Calculated properties

crystal; symmetry; system; theory; remark; volume per atom [Å³/atom]; expt.
AlTiN2; R3m; -; PET-MAD-S 1.6 (machine-learned potential); -; 11.3; -
IrRuSi4; R-3m; -; MACE-MPA-0 (machine-learned potential); doubtful: it relaxed to a cell whose proportions differ from the given one's by over 8%; 15.5; -
GaIrLi2; F-43m; -; optB86b-vdW; -; 13.3; GaIrLi2 (Fm-3m): volume = 13.77 Å³/atom (diffraction)
simple cubic Si; -; +2% biaxial strain in the (111) plane; DFT-PBEsol; -; 16.0; unstrained Si (Fd-3m): volume = 20.02 Å³/atom (diffraction)